Computed values

Ni2S3 (nickel(III) sulfide) (R-3, #148)
functional: DFT-HSE06
remark: doubtful: it includes the strain energy of another functional's geometry
formation energy from the elements: -0.27 eV/atom

FeMn2Pb (P4/mmm, #123)
functional: DFT-PBEsol
lowest zone-center optical phonon frequency (negative if imaginary): 116.1 cm^-1

CaGa2YZn2 (P-3m1, #164)
functional: DFT-r2SCAN
cell volume per atom: 20.9 Å³ per atom

PS3F (Pc), +3.6% biaxial strain in the (100) plane
functional: PET-MAD-S 1.6+D3(BJ) (machine-learned potential)
cell volume per atom: 23.9 Å³ per atom

Ni2Y2Zn (Immm, #71), sheared by +2.25% between the [100] and [010] axes
functional: DFT (LDA)
density of states N(E) averaged over approximately EF ± 0.2 eV: 0.662 states/eV per atom
strain energy Es: 1.476 meV atom⁻¹
shear stress component: 1.240 GPa

PbSnO3 (lead metastannate) (I4/mcm, #140), -0.75% equibiaxial strain in (001)
functional: PET-MAD-S 1.6 (machine-learned potential)
strain energy Es: 1.219 meV atom⁻¹
half-trace of the in-plane stress tensor (compression negative): -1.938 GPa

Nb3Se4 (P63/m)
functional: vdW-DF-cx
cell volume per atom: 21.7 Å³ per atom
experiment: volume 21.48 Å³/atom (diffraction)

Co3S2Sn2 (R-3m, #166)
functional: DFT-r2SCAN
magnetic moment per atom: 0.14 μB per atom
experiment: saturation moment per atom 0.1286 μB (single crystal, 2 K, SQUID magnetometry)

Ta3NbFe4Co4Ga4 (P-43m), +3% biaxial strain in the (111) plane, other dimensions held
functional: DFT-PBEsol
magnetic moment per atom: 0.25 μB per atom

C2HfSe2Ti3 (P3m1, #156)
functional: DFT-r2SCAN
cell volume per atom: 14.1 Å³ per atom

CsS8Sc5 (C2/m, #12)
functional: DFT-HSE06
remark: doubtful: it includes the strain energy of another functional's geometry
formation energy from the elements: -2.11 eV/atom

CdSnGe2P3As (P1)
functional: MACE-MPA-0 (machine-learned potential)
G_Hill: 14.34 GPa
Young's modulus E in the Hill approximation: 38.32 GPa
ν_VRH: 0.336
longitudinal sound velocity vl (polycrystalline): 3.501 km s⁻¹
polycrystalline shear wave velocity: 1.738 km s⁻¹
Debye temperature ΘD from the average sound velocity: 201.9 K